First-principles data

Crystal; Space group; System; experiment; Method; Remark; Result
WRuPtPd; Pmmm; -; -; DFT-r2SCAN; -; lowest optical phonon frequency at Γ (imaginary shown as negative) 40.76 cm⁻¹
monoclinic lead titanate; P2₁/m; -; -; DD-PBE0+SOC; -; calculated energy band gap 4.19 eV
monoclinic Ba₄Cd₂Bi₃As; Cm; -; -; DFT-HSE06; -; E_f -0.97 eV per atom
orthorhombic Sn₂Mo₂CGe₃; Pmm2; -; -; DFT-HSE06; doubtful: it relaxed to a cell whose proportions differ from the given one's by over 8%; volume per atom 20.5 Å3/atom
RbSnAs; R3m; -; -; MS2; -; E_f -0.39 eV per atom
rhombohedral ordered Mg₀.₅Cd₀.₅S; R3m; +0.5% uniaxial strain parallel to [0001]; -; DFT-r2SCAN; -; volume per atom 24.0 Å3/atom
rhombohedral ordered ScSe₀.₅S₀.₅; R-3m; -; -; WC; -; calculated energy band gap 0.00 eV
cubic Ge₅Sb₃; Pm-3m; -; -; DFT-HSE06; -; volume per atom 22.9 Å3/atom
tetragonal lithium cyanamide; I4/mmm; -; a = 3.687, c = 8.668 Å (X-ray diffraction), density 1.51 g/cm³ (tetragonal); DFT-PBEsol; -; "lattice constant a 3.661 Å; cell parameter along the c axis 8.696 Å; density 1.536 g cm⁻³; mean nearest-neighbour distance 1.564 Å"
cubic CrSn₄; Im-3m; -; -; LAK; doubtful: it includes the strain energy of another functional's geometry; E_f 0.30 eV per atom
tetragonal Fe2B; I4/mcm; at 8 GPa; Fe2B (CuAl2 type, I4/mcm) at ambient pressure: saturation moment per atom 1.27 μB; DFT (LDA); -; net spin moment 0.66 Bohr magnetons per atom
tetragonal Mg₂HfZrAu₄; P4/mmm; -; -; DFT-r2SCAN; -; calculated energy band gap 0.00 eV
cubic Mo₆GaGe; Pm-3; -; -; SCAN; -; E_f -0.20 eV per atom
wurtz-kesterite copper zinc silicon sulfide; -; biaxially strained by -1.2% in the (100) plane; -; DFT-r2SCAN; without LO-TO splitting; highest phonon wavenumber at q = 0 (without LO–TO splitting) 520 cm⁻¹
trigonal MgZrTeO₆; P312; biaxially strained by +2% in the (11-20) plane; -; TM; -; volume per atom 12.3 Å3/atom
Pb3Zn3Se5Te; P3m1; -; -; DFT (LDA); -; calculated energy band gap 0.29 eV
orthorhombic ordered Hf₀.₅Zr₀.₅B₂; Immm; -; Hf0.5Zr0.5B2 (alloy, P6/mmm): Young's modulus 528.2 GPa (98% dense, micro-indentation); DFT-PBEsol; -; "near-Fermi-level density of states (DOS, window half-width ≈ 0.2 eV) 0.102 states/eV per atom; Voigt–Reuss–Hill shear modulus 248.7 GPa; E_VRH 563.8 GPa; polarization-averaged intraband plasma energy 4.561 eV; directionally averaged resistivity–mean free path product 22.58 10⁻¹⁶ Ω m²; Voigt-Reuss-Hill Poisson ratio ν_VRH 0.133"
trigonal magnesium germanium nitride; P3m1; -; -; LDA (VWN); doubtful: the gap is so narrow that the bands may be inverted; directional harmonic mean hole mass ⟨1/m_h*⟩⁻¹ 0.415 mₑ
hexagonal YAlCO; P6₃mc; -; -; DFT (LDA); -; directional harmonic mean hole mass ⟨1/m_h*⟩⁻¹ 0.660 mₑ
tetragonal RuPtNiAl₃; P4mm; -; -; DFT-r2SCAN; -; "near-Fermi-level density of states (DOS, window half-width ≈ 0.2 eV) 0.276 states/eV per atom; polarization-averaged intraband plasma energy 5.348 eV; in-plane Drude plasma frequency 6.046 eV; ħω_p,c 3.565 eV; directionally averaged resistivity–mean free path product 13.13 10⁻¹⁶ Ω m²; resistivity–mean free path product in the basal plane 10.11 10⁻¹⁶ Ω m²"
monoclinic Cs₂TiF₄Cl₂; C2/m; pressure: 2 GPa; -; DFT-PBEsol; -; "maximum distance from Ti to its first-shell neighbors 1.857 Å; volume change -21.64 %"
rhombohedral Lu₂RuNi₃; R-3m; -3.6% (10-10) biaxial strain, out-of-plane dimension fixed; -; rev-vdW-DF2; -; calculated energy band gap 0.00 eV
Ca2Co4B4ON; Cmmm; -; -; DFT-HSE06; -; volume per atom 10.1 Å3/atom
monoclinic K₄Pd₂S₅O; Cm; -; -; evGW0@r2SCAN; -; calculated energy band gap 1.58 eV
rhombohedral ordered HfAs₀.₅P₀.₅; R3m; -; -; WC; -; calculated energy band gap 0.00 eV
tetragonal Rh₃Cu; P4/mmm; -; -; DFT-PBEsol; -; E_f 0.04 eV per atom
tetragonal TaTiRu₄Rh₂; P4/mmm; -; -; DFT-r2SCAN; -; "density 12.24 g cm⁻³; mean nearest-neighbour distance 2.682 Å; lattice constant a 5.402 Å; cell parameter along the c axis 3.900 Å; mean bond length between the Ti site and its 12 nearest neighbours 2.708 Å"
rhombohedral ordered SrSe₀.₅Te₀.₅; R-3m; -; -; DFT-PBEsol; -; "lowest optical phonon frequency at Γ (imaginary shown as negative) 97.54 cm⁻¹; orientation-averaged phonon thermal conductivity at 300 K 6.767 W/m·K; basal-plane (⊥ c) lattice thermal conductivity at T = 300 K 6.470 W/m·K; c-axis component of the lattice thermal conductivity tensor at 300 K 7.360 W/m·K; orientation-averaged phonon thermal conductivity at 300 K for isotopically pure material 7.008 W/m·K"
trigonal GaInAsSb; P3m1; biaxially strained by +1.5% in the (11-20) plane; -; DFT-PBEsol; without LO-TO splitting; highest phonon wavenumber at q = 0 (without LO–TO splitting) 241 cm⁻¹
Rb2Li2TeSe; Imma; -; -; DFT-HSE06; -; "frequency of the highest optical mode at Γ in the computed cell 336.9 cm⁻¹; mixing enthalpy with respect to P4/nmm RbLiTe and P4/nmm RbLiSe 10.73 meV per atom"
TaRu3B; Pm-3m; -; -; DFT-PBEsol; -; E_f -0.31 eV per atom
triclinic In₂TiAlSb₂P₂; P1; -; -; DFT-HSE06; doubtful; calculated energy band gap 1.15 eV